First-principles data

DFT (PBEsol) run on monoclinic Zn3As2O8 in C2/c, #15 finished: average electron effective mass = 0.35 m0
PET-OMat-S (machine-learned potential) run on ZrSnS4 in Cmmm finished: formation energy = -0.8 eV per atom
r2SCAN meta-GGA run on SnSiO4 in Pmma, at 3 GPa finished: volume = 22 Å3/atom
r2SCAN meta-GGA run on tetragonal HfZr2N3 in I4/mmm, #139 (remark: doubtful: it includes the strain energy of another functional's geometry) finished: formation energy = -2.0 eV per atom
DFT-LDA run on orthorhombic Fe7Pd in Cmmm, #65, +1% uniaxial strain along [100] finished: net magnetization = 2.2 μ_B/atom
DFT (PBE) run on CsCl-type MnPt (remark: not the ground state) finished: electronic DOS in a window of about ±0.2 eV centered on the Fermi energy = 0.526 states/eV per atom, average Fermi velocity = 6.559 10⁵ m/s, spin polarization near EF = -36.33 %, maximum site-projected spin moment = 4.261 μ_B; vs experiment: MnPt (P4/mmm): ordered moment = 4.3 μB (powder, for Mn, 295 K, neutron diffraction)
DFT (PBEsol) run on orthorhombic Co2NiSi6 in Immm, #71, +1.5% uniaxial strain along [001] finished: volume = 13 Å3/atom
PET-MAD-S 1.6 (machine-learned potential) run on B1 AlN, +1.6% biaxial strain in the (111) plane finished: strain energy Es = 7.974 meV/atom, average of the two in-plane principal stresses (tension taken as positive) = 9.587 GPa
r2SCAN meta-GGA run on PbCl2-type ThO2 finished: minimum optical phonon frequency ω_min at the Γ point (imaginary modes negative) = 60.44 cm^-1, mean electronic dielectric constant ε∞ = 5.000, n_avg (long-wavelength limit, mean over directions) = 2.236; vs experiment: ThO2 (Fm-3m): electronic permittivity = 4.3 (square of refractive index above lattice frequencies), refractive index = 2.2 (visible spectrum)
DFT (PBEsol) run on ordered W0.5Mo0.5Se2, nanosheet finished: cell length a = 3.271 angstrom, length of lattice vector b = 5.667 angstrom, mean nearest-neighbour (NN) spacing = 2.520 angstrom, thickness between the outermost atoms = 3.340 angstrom, minimum first-shell coordination distance d_min of Se = 2.519 angstrom, maximum distance from Se to its first-shell neighbors = 2.524 angstrom
DFT-LDA run on orthorhombic ordered Ba0.5Sr0.5RuO3 in Imm2, #44, +2% biaxial strain in the (001) plane finished: cell length a = 5.618 angstrom, length of lattice vector b = 7.938 angstrom, c lattice constant = 5.450 angstrom, volumetric mass density = 7.147 g/cm³, mean nearest-neighbour (NN) spacing = 2.086 angstrom, minimum first-shell coordination distance d_min of Ru = 1.965 angstrom
rSCAN run on monoclinic WNb5 in P2/m, #10 finished: electronic DOS in a window of about ±0.2 eV centered on the Fermi energy = 1.161 states/eV per atom
DFT (PBE) run on monoclinic PdNi3Ge2Si2 in Pm, #6, +2% biaxial strain in the (001) plane finished: cell length a = 5.681 angstrom, length of lattice vector b = 3.390 angstrom, c lattice constant = 5.780 angstrom, volumetric mass density = 7.218 g/cm³, mean nearest-neighbour (NN) spacing = 2.375 angstrom, minimum first-shell coordination distance d_min of Si = 2.320 angstrom
RPBE run on HfSnS2Se2, sheet finished: calculated band gap Eg = 0.0 eV
HSE03 run on ScInN2 in R-3m finished: calculated smallest direct gap = 3.229 eV
rVV10 run on alpha-AgF2 in Pbca, #61 finished: electronic DOS in a window of about ±0.4 eV centered on the Fermi energy = 0.597 states/eV per atom